Compound  Symmetry  System  Method  Remark  Result  measured
NiAs-type CuSn  -  -  DFT (LDA)  -  lowest zone-centre optic mode frequency (negative when imaginary) 129.7 cm-1  -
Heusler SnNi2Mn  Fm-3m  -  DFT-PBEsol  -  C12 156.1 GPa; C44 91.96 GPa; largest single-site spin moment (m_max) 3.412 μB; Poisson's ratio (Hill) 0.386  -
BaPbZr2O6  Amm2  -  HSE06@PBE  -  theoretical energy band gap 5.23 eV  -
monoclinic SbOBr3  C2/m  -  r²SCAN+D3(BJ)  -  theoretical density 4.970 g cm⁻³; mean nearest-neighbour distance 2.397 angstrom; a 15.70 angstrom; b 3.823 angstrom; c-axis length 9.483 angstrom; β angle of the conventional unit cell 117.6 °  -
CaO  -  -  GW (G0W0 from PBEsol)  -  theoretical min. direct gap 6.232 eV  smallest direct gap 6.88 eV (NaCl type, single crystal, 2 K, direct gap at X point)
tetragonal In2Sc3N5  I4/mmm  -  DFT-PBE  -  V/N 12.1 Å3/atom  -
cubic Cu2O  Pn-3m  under biaxial strain of +2.4% in the (111) plane  revPBE+D3  without LO-TO splitting  highest-frequency Γ mode without LO–TO splitting 629 cm-1  unstrained Cu2O (cuprite, Pn-3m): highest zone-centre phonon 605 cm⁻¹ (single crystal, infrared reflectance with Kramers-Kronig transformation)
rhombohedral MgSrS2  R-3m  -  LAK  -  average electron effective mass 0.47 mₑ  -
hexagonal AgCo  P63/mmc  constrained to the CoPd lattice  DFT-PBEsol  -  net spin moment 0.82 μB/atom  -
GaSb  -  constrained to the GaBi lattice  r²SCAN+rVV10  -  theoretical energy band gap 0.00 eV  unstrained GaSb (zinc blende, F-43m): band gap 0.73 eV (300 K, direct)
hexagonal Fe4Zr3Sb2  P-62m  +4.5% uniaxial deformation along [11-20], cell otherwise fixed  DFT-PBE  doubtful: the average over energy may be far from the value at the Fermi level itself, and can even change the other way  density of states within about 0.2 eV of the Fermi energy 0.832 states/eV per atom  -
monoclinic Sn2V2S7Se  Cm  ferromagnetic order  vdW-DF-cx  -  net spin moment 0.15 μB/atom  -
WTaCSi  R3m  -  MACE-MPA-0 (machine-learned potential)  -  formation enthalpy -0.17 eV per atom  -
gamma-TiCu  P4/nmm  +2.25% biaxial strain in the (001) plane  DFT-PBEsol  doubtful  first-shell Ti bond distance (max.) 3.151 angstrom  -
KF  Fm-3m  -  HSE06@PBE  -  theoretical energy band gap 8.43 eV  band gap 11.0 eV (rock-salt, approximate)
trigonal AlGaInP3  P3m1  -  GW (G0W0 from PBE)  -  theoretical energy band gap 1.81 eV  -